ZrTiO4 (I-4m2), +3% uniaxial strain along [001]; PBE; hole mass (harmonic mean over directions) 3.663 m_e; energy relative to the unstrained cell 4.001 meV/atom; uniaxial stress, positive in tension 3.425 GPa
CaPd2As2 (I4/mmm, #139), -4.5% equibiaxial strain in (001); LDA; density of states within about 0.2 eV of the Fermi level 0.462 states/eV per atom; mean in-plane stress, positive in tension -5.167 GPa
stishovite (SiO2) (P42/mnm); PBE; volume 8.0 Å³/atom; vs measured: volume = 7.75 Å³/atom (diffraction)
TaTiCo6 (P-6m2, #187); PW91; volume 11.8 Å³/atom
rock-salt silver chloride (Fm-3m, #225), -1.5% equibiaxial strain in (110); PBEsol; volume 20.0 Å³/atom; vs measured: unstrained AgCl (Fm-3m): volume = 21.33 Å³/atom (diffraction)
NiCu (P-3m1), on the lattice of NiPt; PBEsol; Drude plasma energy (along c) 4.856 eV; resistivity times mean free path, ρλ (mean over directions) 8.621 10⁻¹⁶ Ω m²; resistivity times mean free path, ρλ (in the basal plane) 7.773 10⁻¹⁶ Ω m²; resistivity times mean free path, ρλ (along c) 11.03 10⁻¹⁶ Ω m²
LiTl2Bi3Se6 (C2/m, #12); PBE; mean electron mass 0.17 m_e
Ge2SiC (Pmm2, #25); WC (remark: without LO-TO splitting); top optical phonon 761 cm-1